Computed values

Crystal; Space group; System; Method; Result; experiment
Sc4Ta2C5; P1; -; DFT (r2SCAN); "density ρ 6.84 g/cm³; cohesive energy Ec 7.15 eV atom⁻¹; DOS(EF) 0.36 per eV per atom"; -
MnW7Se15Br; Cm; -; r2SCAN+rVV10; ΔHf -0.6 eV atom⁻¹; -
SrMgPd; Pnma; -; DFT (r2SCAN); ΔHf -0.5 eV atom⁻¹; -
inverse perovskite Ba3PbO; -; -; r2SCAN+rVV10; "shear modulus of elasticity 29 GPa; modulus of elasticity in tension 69 GPa"; -
magnesium metagermanate; C2/m; -; hybrid DFT (HSE06); theoretical direct band gap 4.81 eV; MgGeO3 (Pbca): optical gap 5.68 eV (polycrystal, 295 K, diffuse reflectance)
Lu2OCl4; P42/n; -; hybrid DFT (HSE06); theoretical direct band gap 6.00 eV; -
NaCu3Hf2O6; C2/m; -; hybrid DFT (HSE06); "theoretical direct band gap 3.68 eV; theoretical SOC-corrected band gap 3.63 eV; density ρ 6.73 g/cm³; formation energy with respect to competing phases 2 meV/atom"; -
Sr3GeO5; P4/ncc; -; hybrid DFT (HSE06); ΔHf -2.6 eV atom⁻¹; -
FeCo3Sb4; C2/m; -; DFT (r2SCAN); average volume per atom 17 Å^3/atom; -
Ga8O11F2; C2/m; -; hybrid DFT (HSE06); "theoretical direct band gap 2.25 eV; theoretical SOC-corrected band gap 2.10 eV"; -
AlB2-type MnB2; P6/mmm; dilute Cu solute; DFT (r2SCAN); "solution energy of Cu relative to its pure element 1.67 eV; dissolution energy of copper at saturation 1.67 eV; lattice volume change per dissolved copper atom 2.1 Å3; excess of the dissolution enthalpy at saturation over its element-referenced value 0.00 eV"; -
zirconium(IV) nitride; R-3m; -; DFT (PBEsol); "density ρ 6.50 g/cm³; formation energy with respect to competing phases 44 meV/atom"; Zr3N4 (cubic (c-Zr3N4), I-43d): density 7.15 g/cm³
Hf3ZrO8; C2/c; -; hybrid DFT (HSE06); theoretical bandgap 5.9 eV; -
ReFeB4; Pmma; -; DFT (PBEsol); B0 321 GPa; -
(10-11) PtTe surface; P6_3/mmc; -; DFT (r2SCAN); surface energy γ 0.4 J m-2; -
Ta2MoAs; P4/nmm; -; a learned potential, on slabs that it relaxed and DFT didn't; "average surface energy of the equilibrium crystal shape from slabs relaxed with a machine-learned potential rather than DFT 1.12 J m-2; percentage area of the dominant form in the equilibrium habit, from slabs optimised with a machine-learned interatomic potential and not DFT 67 %; Wulff shape flatness (MLIP-relaxed slabs, no DFT relaxation) 4.07; Wulff shape elongation (MLIP-relaxed slabs, no DFT relaxation) 1; sphericity of the equilibrium crystal shape from slabs relaxed with a machine-learning potential rather than DFT 0.67"; -
CsSe4S5; P1; -; r2SCAN+rVV10; "density ρ 3.41 g/cm³; cohesive energy Ec 2.94 eV atom⁻¹"; -
KLi3Nb4O8; P-3m1; -; hybrid DFT (HSE06); theoretical bandgap 2.4 eV; -
Sr4AcAsSe4; I4/m; -; r2SCAN+rVV10; net magnetic moment μ 0.0 Bohr magnetons per atom; -
sodium bismuthate; R-3c; -; hybrid DFT (HSE06); "theoretical direct band gap 2.52 eV; theoretical SOC-corrected band gap 2.53 eV"; NaBiO3 (R-3): band gap 2.6 eV
Fe3Ga2; I4/mmm; -; DFT (r2SCAN); net magnetic moment μ 1.5 Bohr magnetons per atom; -
Ac3FeAl2O9; P-3m1; -; r2SCAN+U; average volume per atom 12 Å^3/atom; -
(0001) Ni3Ga2Te2 surface; R-3m; no spin; DFT (r2SCAN); electron work function 4.0 eV; -
Ni5CuP4; I-4m2; -; DFT (r2SCAN); net magnetic moment μ 0.0 Bohr magnetons per atom; -
Cu2Hg2Be3SiTe8; C2; -; DFT (r2SCAN); net magnetic moment μ 0.0 Bohr magnetons per atom; -
Sr2Mg12Mn4Rh9Pd8; P-3m1; -; r2SCAN+rVV10; "density ρ 7.00 g/cm³; formation energy with respect to competing phases 36 meV/atom; cohesive energy Ec 4.17 eV atom⁻¹; DOS(EF) 0.27 per eV per atom"; -
PtSi15O32; C2/m; -; DFT (PBEsol); average volume per atom 8 Å^3/atom; -
sainfeldite (Ca5(HAsO4)2(AsO4)2·4H2O); -; -; r2SCAN+U, scaled to measurement; r²SCAN+U emission energy Eem of Mn²⁺ 2.13 eV; -
(10-12) Ca2PtSi3 surface; P6/mmm; -; DFT (r2SCAN); surface energy γ 1.3 J m-2; -
Cd2TeS; I-42d; -; DFT (r2SCAN); net magnetic moment μ 0.0 Bohr magnetons per atom; -
Cu2NiGe; P-3m1; (10-11) surface; DFT (r2SCAN); surface energy γ 1.3 J m-2; -
iron rhodium; P4/nmm; -; DFT (r2SCAN); ferromagnetic stabilization energy relative to the lowest competing magnetic order 28 meV per magnetic atom; -